monoclinic Sn3SiGe4 (Cm, monoclinic), +1% biaxial strain in the (001) plane; GFN1-xTB (tight binding); volume 27.1 Å³ per atom
monoclinic InGaScAlO6 (Cm, monoclinic), +1.5% biaxial strain in the (001) plane; mBJ; electron effective mass 0.44 electron masses
tetragonal NdZn2Si2 (I4/mmm, tetragonal), at 4 GPa; PBEsol; lattice constant a 4.006 Å; lattice constant c 10.33 Å; density 6.635 g/cm³; mean distance to the nearest neighbour 2.522 Å; shortest distance from Zn to its first shell of neighbours 2.457 Å; longest distance from Zn to its first shell of neighbours 2.457 Å
aktashite (Cu6Hg3As4S12); PBEsol; calculated band gap 0.36 eV
rhombohedral Li2TaNbO6 (R-3, rhombohedral); PBE (remark: without LO-TO splitting); highest zone-center phonon 868 cm⁻¹
In2Te5 (I4/m), +1.5% uniaxial strain along [001]; LDA; volume 33.2 Å³ per atom; vs measured: unstrained In2Te5 (C2/c): volume = 35.19 Å³/atom (diffraction)
TlI (P63/mmc); HSE06; calculated smallest direct gap 3.263 eV; vs measured: TlI (Cmcm): band gap = 2.8 eV
cubic Sr2TiSnO6 (Fm-3m, cubic), at 3 GPa; HSE06; calculated band gap 4.81 eV
rhombohedral Si2CGe (R3m, rhombohedral); PBE+D3; volume 16.0 Å³ per atom
cubic calcium titanate (Pm-3m, cubic); r²SCAN; lowest optical phonon at the zone centre (negative if imaginary) -129.8 cm⁻¹; mean electronic relative permittivity 5.580; long-wavelength refractive index (mean over directions) 2.362; birefringence (extraordinary less ordinary index) 0.000; vs measured: CaTiO3 (Pnma): electronic permittivity = 5.7 (single crystal, infrared reflectivity fit); CaTiO3 (perovskite, Pnma): refractive index = 2.38 (at 589 nm, mean index), size of the birefringence = 0.017 (at 589 nm)
A15 Zr3Sn; PBEsol; volume 21.6 Å³ per atom; vs measured: volume = 22.31 Å³/atom (diffraction)
orthorhombic AsCl3 (arsenic(III) chloride) (P2_12_12_1, orthorhombic), -3% uniaxial strain along [001]; rev-vdW-DF2; energy relative to the unstrained cell 1.413 meV/atom; uniaxial stress, positive in tension -0.519 GPa
monoclinic Pb2SSe (P2_1/m, monoclinic), -1.2% uniaxial strain along [001]; PBE; calculated smallest direct gap 0.369 eV; vs measured: unstrained PbS0.5Se0.5 (alloy, Fm-3m): band gap = 0.33 eV (300 K)
trigonal ScIn3N4 (P3m1, trigonal); SevenNet-l3i5+D3(BJ) (machine-learned potential); lowest optical phonon at the zone centre (negative if imaginary) 62.58 cm⁻¹
hexagonal ZrBr3 (zirconium tribromide) (P6_3/mcm, hexagonal); LDA (remark: doubtful); density of states within about 0.2 eV of the Fermi level 0.425 states/eV per atom
CoPd (Pmmn), -0.75% biaxial strain in the (010) plane; PBEsol; magnetic moment 1.05 μB per atom; vs measured: unstrained CoPd (Fm-3m): saturation moment per atom = 1.16 μB (extrapolated to 0 K and infinite field, magnetic induction)
vacancy-ordered double perovskite Rb2SnBr6 (Fm-3m), +3% biaxial strain in the (110) plane; r²SCAN; energy relative to the unstrained cell 4.365 meV/atom; mean in-plane stress, positive in tension 0.674 GPa
TaMoS4, freestanding sheet; LDA; work function 6.18 eV
trigonal Sn4C3Ge (P3m1, trigonal); rev-vdW-DF2; density of states within about 0.2 eV of the Fermi level 0.237 states/eV per atom
rock-salt silver chloride, +3% biaxial strain in the (110) plane; GFN1-xTB (tight binding); calculated smallest direct gap 3.077 eV; vs measured: unstrained AgCl (Fm-3m): smallest direct gap = 5.1 eV (roughly, at an unstated temperature, from the absorption edge)
La2ZnVO6 (P4/mmm), on the lattice of Nd2ZnVO6; PBEsol; spin polarisation near the Fermi level 74.07 %; largest spin moment on one atom 0.759 μB
In2GeSiO7 (Cm), +1.5% biaxial strain in the (100) plane; r²SCAN; calculated smallest direct gap 3.077 eV
wurtzite ZnO (P63mc), -1.6% uniaxial strain along [1-100]; r²SCAN+D3(BJ)-ATM; volume 11.7 Å³ per atom; vs measured: unstrained ZnO (P63mc): volume = 11.80 Å³/atom (diffraction)
hexagonal AlTaSe4 (P-6m2, hexagonal); MACE-MPA-0 (machine-learned potential) (remark: doubtful: it includes the strain energy of another functional's geometry); formation energy -0.56 eV per atom